DFT results

formula; symmetry; case; functional; remark; atomic volume [A^3/atom]; experiment
Ba2CdWO6; I4/m; at 6 GPa; PET-MAD-S 1.6 (machine-learned potential); -; 14.0; -
YCuOSe; P4/nmm; pressure: 5 GPa; r²SCAN; -; 15.6; -
Al5As2Sb3; R-3m; (11-20) plane strained biaxially by -1%; PET-OMAD-S (machine-learned potential); -; 20.6; -
Zr3MoSi2; Fmm2; -; MACE-MPA-0 (machine-learned potential); -; 17.8; -
Li2Na2HfTe4; C222; -; HISS; -; 54.1; -
SiO2; R32; pressure: 10 GPa; BKS (force field); doubtful: it relaxed to a cell whose proportions differ from the given one's by over 8%; 13.3; SiO2 (P3221) at ambient pressure: volume = 12.57 Å³/atom (diffraction)
Y3SiC; Pm-3m; -; LDA; -; 21.0; -
LaTaO4; I41/a; (001) plane strained biaxially by +3.6%; SCAN+rVV10; -; 14.5; unstrained LaTaO4 (Cmc21): volume = 13.63 Å³/atom (diffraction)
CdN6; C2; -2.4% uniaxial strain along [100]; r²SCAN+SOC; -; 14.1; -
Ta4NiAl; I422; -; HSE; -; 16.3; -
Ti6Nb4CoPd; I4/mmm; (110) plane strained biaxially by +0.5%; MACE-MPA-0 (machine-learned potential); -; 16.6; -
MoSSe; Cm; (100) plane strained biaxially by +1.5%; GFN1-xTB (tight binding); doubtful: it relaxed to a cell whose proportions differ from the given one's by over 8%; 19.3; -